Simulation summary

## Mg2ZnO3 [C2/m]
rigid-ion Morse (force field) results
volume: 9.4 Å³ per atom

## anatase (TiO2), biaxial ε_∥ = +0.5%, (110) plane
RPBE results
volume: 12.0 Å³ per atom
experiment: unstrained TiO2 (I41/amd): volume = 11.35 Å³/atom (298 K, diffraction)

## wurtzite InN [P63mc, no. 186]
PBEsol+D3(BJ) results
volume: 15.1 Å³ per atom
experiment: volume = 15.39 Å³/atom (diffraction)

## AlCu [R-3m, no. 166], +1% uniaxial strain parallel to [0001]
PET-OMAD-S (machine-learned potential) results
volume: 13.4 Å³ per atom
experiment: unstrained AlCu (C2/m): volume = 14.03 Å³/atom (diffraction)